First-principles data

| Crystal | Space group | System | lab value | Method | Remark | Result |
|---|---|---|---|---|---|---|
| Rb₂N₂O₃Se₃ | Pm | - | - | AM05 | doubtful | hole mass (harmonic mean over directions) 2.621 m_e |
| Li₂ScAg₂ intermetallic | C2/m | - | - | PBEsol | - | energy of formation -0.16 eV/atom |
| MgCdZnO₃ (magnesium cadmium zinc oxide) | P3m1 | point defect Li_Zn, 1 out of 4 | - | r2SCAN | - | calculated widest gap near the Fermi level 1.738 eV; calculated gap between filled and empty levels 0.000 eV |
| cubic K₃Sb | - | - | a = 8.49 Å, density = 2.59 g/cm³ (cubic, X-ray density) | LDA | - | lattice constant a 8.190 Å; density 2.890 g/cm³; mean distance to the nearest neighbour 3.546 Å; shortest distance between two atoms 3.546 Å |
| Ta₂VB₆ (tantalum vanadium boride) | R-3m | point defect Nb_V, 1 out of 4 | - | r2SCAN | - | density of states within about 0.4 eV of the Fermi level 0.363 states/eV per atom |
| Hf5ZrN6 | P2/m | Cl substituting for N (site 2 of 4), 1 in 12 | - | PBEsol | - | density of states within about 0.4 eV of the Fermi level 0.308 states/eV per atom |
| (100) ordered Mg₀.₆Zn₀.₄O surface | C2/m | film 4.3 angstroms in thickness | - | PBE | - | electron affinity 4.08 eV |
| NaCl-type HfC | - | point defect W_Hf, 1 out of 16 | - | r2SCAN | doubtful | substitution energy 2.06 eV |
| TiVSi₄ (titanium vanadium silicide) | F222 | - | - | PET-MAD-S 1.6 (machine-learned potential) | - | bulk modulus 153 GPa |
| (010) GeSi₂N₄ surface | P2₁/m | film 4.4 angstroms in thickness | - | PBE | doubtful: it includes the strain energy of another functional's geometry | surface energy 2.50 J/m2 |
| K3GaP2 | C2/c | (110) surface, 7.3 Å film | - | HSE06@PBE | - | electron affinity 2.18 eV |
| Hf₄PtCd intermetallic | C2/m | (100) surface plane, film 22.6 angstroms in thickness | - | revPBE | - | density of states within about 0.2 eV of the Fermi level 0.940 states/eV per atom |